* wolframite-type magnesium tungstate (001) in #13, 5.0 Å thick: PBEsol calculated band gap 4.29 eV; vs experimental value: bulk MgWO4 (wolframite, monoclinic, P2/c): band gap = 4.06 eV